Simulation summary

crystal & symmetry & system & method & remark & calculated largest gap near E$_F$ [eV] & calculated E$_{LUMO}$ − E$_{HOMO}$ [eV] & experiment \\
\hline
monoclinic ordered Ge$_{1.5}$Si$_{1.5}$N$_4$ & Pm, No. 6 & point defect Sb$_{\mathrm{Si}}$ (site 2 of 3), 1 in 6 & PBE & - & 1.493 & 0.000 & - \\
trigonal ordered Mg$_{0.5}$Zn$_{0.5}$O & P3m1, No. 156 & neutral point defect V$_{\mathrm{Zn}}$ (site 2 of 3), 36-atom cell & PBEsol & doubtful: the moment doesn't fit the electron count, so bands are partly filled on this k-mesh & 1.454 & 0.000 & Mg0.5Zn0.5O (alloy, P63mc): band gap 4.5 eV (film) \\
monoclinic CaSnSiO$_5$ & C2/c, No. 15 & - & HSE06@PBE & - & 5.279 & 5.279 & - \\
trigonal ordered Cd$_{0.5}$Zn$_{0.5}$Te & P3m1, No. 156 & - & PBEsol & - & 0.705 & 0.705 & - \\
hexagonal InGaSSe & P$\bar{6}$m2, No. 187 & - & PBEsol+D3(BJ) & - & 0.442 & 0.442 & - \\
Mg4Zn3O7 & Cm & neutral O vacancy (site 1 of 7), 28-atom cell & HSE06@PBE & - & 2.798 & 2.798 & - \\
ZnSiN2 & R-3m & neutral Si-on-Zn antisite, 28-atom cell & HSE06@PBE & - & 2.327 & 1.347 & - \\
SiO2 & C2 & neutral Si interstitial, 24-atom cell & PBEsol & - & 2.870 & 2.870 & undoped SiO2 (hexagonal, P3121): band gap 8.9 eV (direct) \\